Simulation summary

According to r2SCAN+rVV10, Pu2InBr6 (space group No. 162) has a mean atomic volume of 37.3 Å^3/atom.
According to r2SCAN+U, CoCa2SbO6 (space group No. 14) has a mean atomic volume of 11.6 Å^3/atom.
At the r²SCAN level, Ca2Ir3Ga (space group R-3m) shows a mean atomic volume of 17.8 Å^3/atom.
At the r²SCAN level, ZrScLiS4 (space group No. 74) shows a mean atomic volume of 21.4 Å^3/atom.
At the r²SCAN level, Ga2ZnGeN4 (space group No. 121) shows a mean atomic volume of 11.3 Å^3/atom.
At the r²SCAN level, IrLa2Si3 (space group No. 191) shows a mean atomic volume of 21.7 Å^3/atom.
At the r²SCAN level, InPt4Ba2Sb3 (space group No. 115) shows a mean atomic volume of 24.2 Å^3/atom.
According to r²SCAN, MgPdSn (space group P-62m) has a mean atomic volume of 18.9 Å^3/atom.
According to r2SCAN+rVV10, C6H7N3O (space group No. 15) has a mean atomic volume of 8.7 Å^3/atom. Experimentally, it has a volume of 9.54 Å³/atom (293 K, diffraction).
At the r2SCAN+rVV10 level, Ca5PbCl12 (space group C2/m) shows a mean atomic volume of 27.9 Å^3/atom.
According to r2SCAN+U+rVV10, C6H12MnO14P2 (space group No. 2) has a mean atomic volume of 9.2 Å^3/atom. When it is measured, the volume is 9.82 Å³/atom (diffraction).
At the r²SCAN level, MgHfIr4Zn2 (space group P4/mmm) shows a mean atomic volume of 14.7 Å^3/atom.
At the r²SCAN level, Ag2PdCa3 (space group No. 123) shows a mean atomic volume of 23.8 Å^3/atom.
According to r²SCAN, Sc2CoNiC (space group P4/mmm) has a mean atomic volume of 14.4 Å^3/atom.
At the r²SCAN level, ScMgNi2 (space group Fm-3m) shows a mean atomic volume of 14.7 Å^3/atom.
According to r²SCAN, Pt2VTi5 (space group No. 115) has a mean atomic volume of 15.5 Å^3/atom.
According to r²SCAN, Y2CaCSb (space group No. 123) has a mean atomic volume of 23.5 Å^3/atom.
At the r²SCAN level, SrZrV2O8 (space group C2/m) shows a mean atomic volume of 15.4 Å^3/atom.
At the r²SCAN level, AlGaIrCo (space group No. 99) shows a mean atomic volume of 12.6 Å^3/atom.
At the r2SCAN+rVV10 level, SiF4 (space group No. 217) shows a mean atomic volume of 14.4 Å^3/atom. When it is measured, the volume is 15.83 Å³/atom (diffraction).
According to r2SCAN+rVV10, K2NbI8 (space group C2/m) has a mean atomic volume of 46.8 Å^3/atom.
According to r²SCAN, In4ScLiS8 (space group No. 160) has a mean atomic volume of 22.4 Å^3/atom.
According to r²SCAN, Os3URb2O12 (space group No. 5) has a mean atomic volume of 15.4 Å^3/atom.
At the r²SCAN level, La5Ru2Sb (space group I4/mcm) shows a mean atomic volume of 28.6 Å^3/atom.